## C8H4Cr2O8P2 [Cmce]
r²SCAN0 results
calculated smallest direct gap: 4.086 eV

## RhYH6 [#166]
r2SCAN results
calculated smallest direct gap: 2.401 eV

## TiAg2Cl6 [#148]
HSE06+D3(BJ) results
calculated smallest direct gap: 2.920 eV

## LaLi3As2 [#164]
evGW0@r²SCAN results
calculated smallest direct gap: 1.421 eV
median energy of the optical transitions: 3.889 eV

## C4Te6 [#14]
HSE06+D3(BJ) results
remark: doubtful: it relaxed to a cell whose proportions differ from the given one's by over 8%
calculated smallest direct gap: 0.760 eV

## HfSn2SiO8 [Immm]
HSE06@PBE results
calculated smallest direct gap: 3.966 eV

## beta-tridymite SiO2, +2.25% shear strain between [11-20] and [0001]
HSE06 results
calculated smallest direct gap: 7.181 eV
energy relative to the unstrained cell: 1.315 meV/atom
shear stress: 1.110 GPa
expt.: unstrained SiO2 (P42/mnm): optical gap 8.75 eV (single crystal, 290 K, optical absorption threshold)

## HfO2 [#31], +3.38% shear strain between [100] and [010]
M06-2X results
calculated smallest direct gap: 8.839 eV
expt.: unstrained HfO2 (monoclinic, P21/c): smallest direct gap 5.61 eV (powder, 300 K, diffuse reflectance)

## TaNO [#12], +2.25% shear strain between [100] and [010]
HSE06 results
remark: doubtful: the k-points may have missed a band edge, or a crossing of bands
calculated smallest direct gap: 3.601 eV
expt.: unstrained TaNO (C2/m): smallest direct gap 2.59 eV (powder, optical)

## Tl5Br4I [#12], +3% biaxial strain in the (001) plane
evGW0@PBEsol results
calculated smallest direct gap: 3.305 eV

## Cd4OS3 [#31], +3% uniaxial strain along [100], other dimensions held
LC-ωPBE results
calculated smallest direct gap: 6.689 eV

## GaAl3Se6 [#8], -1.5% biaxial strain in the (001) plane
MGGAC results
calculated smallest direct gap: 3.033 eV

## In2Ga4SeS5 [Cm]
vdW-DF3-opt2 results
calculated smallest direct gap: 0.894 eV

## Mg2Hg2SSe3 [P3m1]
HSE12 results
calculated smallest direct gap: 1.271 eV

## Ca2NiN2 [C2/m], +0.5% uniaxial strain along [010]
HSE06 results
remark: doubtful
calculated smallest direct gap: 0.669 eV

## ZrSr2O2Se2 [#139]
CAM-B3LYP results
calculated smallest direct gap: 5.608 eV
median energy of the optical transitions: 10.26 eV

## MgCaP2Te3Se3 [#1]
rev-vdW-DF2 results
calculated smallest direct gap: 1.417 eV

## WO2 [#160]
LDA results
calculated smallest direct gap: 1.484 eV

## orthorhombic W3In2O12, +1.5% biaxial strain in the (001) plane
HSE06 results
calculated smallest direct gap: 6.146 eV
energy relative to the unstrained cell: 1.962 meV/atom
mean in-plane stress, positive in tension: 1.128 GPa

## HgPbCs2Cl6 [#225], -3.6% uniaxial strain along [111], other dimensions held
HSE06 results
calculated smallest direct gap: 3.161 eV
hole mass (harmonic mean over directions): 0.449 m_e
energy relative to the unstrained cell: 5.871 meV/atom
uniaxial stress, positive in tension: -1.480 GPa

## Al3InSbAs3 [#156], +2% biaxial strain in the (0001) plane
HSE06 results
calculated smallest direct gap: 1.027 eV
energy relative to the unstrained cell: 9.086 meV/atom
mean in-plane stress, positive in tension: 2.709 GPa

## C5H6IN3O2 [#19], at 0.5 GPa
HSE06+D3(BJ) results
calculated smallest direct gap: 2.599 eV
expt.: C5H6IN3O2 (P212121) at ambient pressure: optical gap 2.53 eV (UV-Vis transmission cutoff)

## InScLi2S4 [#17]
sX-LDA results
calculated smallest direct gap: 3.349 eV

## Ca4Al2Ge2AsP [Pm], on the lattice of Sr4Al2Ge2AsP
mTASK results
calculated smallest direct gap: 1.497 eV